First-principles data

When orthorhombic CoC4N2H4F2 [Cmmm, #65] is calculated with HSE06 (remark: not the ground state), the calculated band gap is 2.23 eV.

When monoclinic As2Ta [C2/m, #12] (+2% biaxial strain in the (001) plane, other dimensions held) is calculated with PBEsol, the calculated band gap is 0.00 eV.

As measured, unstrained Mo (Im-3m) has a band gap of 0 eV (a metal, no gap). When body-centered cubic Mo (-2.25% biaxial strain in the (111) plane, other dimensions held) is calculated with AM05, the calculated band gap is 0.00 eV.

In experiments on Hf2Co (E9_3, Fd-3m), the band gap is 0 eV (a metal, no gap). We ran rMS-RPBEl on Hf2Co [I4/mcm] and found that its calculated band gap is 0.00 eV.

We ran PBEsol+U on Pb2TiO4 [I4/mmm] and found that its calculated band gap is 1.74 eV.

Experimentally, C18H12 (C2/c) has an optical gap of 3.3 eV (20 K, transmission EELS). We ran SOGGA11-X on chrysene (C18H12) and found that its calculated band gap is 4.63 eV.

When orthorhombic Co2NbRu2Ti [Imm2, #44] is calculated with HSE06, the calculated band gap is 0.00 eV.

We ran LDA on rhombohedral GeSe3Ti [R-3, #148] and found that its calculated band gap is 0.00 eV.